Calculated properties

Formula	Space group	System	Theory	Remark	Result	lab value
AlGaO3	R3c	under biaxial strain of -3% in the (0001) plane, other dimensions fixed	PBE	-	directionally averaged hole effective mass (harmonic mean) 1.398 m_e; strain energy per atom 32.69 meV per atom	-
Al4AsP2Sb	Pmm2	at 8 GPa	GFN1-xTB (tight binding)	-	lowest optical-branch frequency at the BZ center (negative for an imaginary mode) -55.81 cm⁻¹	-
WMoO6	P4/n	-2.25% uniaxial strain along [100]	PBE	-	lattice parameter c 8.202 angstrom; mass density 5.587 g cm⁻³; mean nearest-neighbour (NN) spacing 1.817 angstrom; smallest first-neighbour distance of tungsten 1.747 angstrom; longest W–X distance (X = first-shell neighbor) 1.917 angstrom; average strain perpendicular to the loading direction 0.266 %	-
WSn3S8	R-3m	-	PBE	-	atomic volume 24.2 Å3/atom	-
Br6Cs2HgP	P4/mmm	-	PBEsol	-	density of states within about 0.2 eV of the Fermi energy 0.124 states/eV per atom	-
N3Nb2Ta	Amm2	-	PBEsol	doubtful	density of states within about 0.2 eV of the Fermi energy 0.084 states/eV per atom	-
TaNbO5	Pm	-1.5% uniaxial strain along [001]	PBE	-	calculated direct band gap 2.565 eV	-
GeMoSi5W2	Cm	(001) plane strained biaxially by +0.75%	LDA	-	calculated bandgap energy 0.00 eV	-
Mg2SnSiO6	Cm	-	mBJ	doubtful	directionally averaged hole effective mass (harmonic mean) 4.913 m_e	-
Cd2SeTe	C222	P-4m2-type ordering	r2SCAN	-	calculated bandgap energy 0.91 eV	-
Ba6GeO10Si	I-42m	(110) plane strained biaxially by +1%	rigid-ion Morse (force field)	-	atomic volume 17.5 Å3/atom	-
Si2CO6	C2	-0.5% biaxial strain in the (001) plane	PET-OMat-S (machine-learned potential)	-	atomic volume 10.6 Å3/atom	-
hcp Pt	P63/mmc	-	SevenNet-0 (machine-learned potential)	-	atomic volume 15.7 Å3/atom	Pt (Fm-3m): volume = 15.09 Å³/atom (diffraction)
Cd2I3Cl	R-3m	+1.6% biaxial strain in the (0001) plane	LDA	-	average electron effective mass 0.45 m_e	-
Ti7Cu3Al4	P4mm	-2% biaxial strain in the (001) plane	MACE-MPA-0 (machine-learned potential)	-	strain energy per atom 4.861 meV per atom; average in-plane normal stress (+ tensile, − compressive) -2.606 GPa	-
CaPb2Si2Zr	Imm2	-	PBE	-	density of states within about 0.2 eV of the Fermi energy 0.592 states/eV per atom	-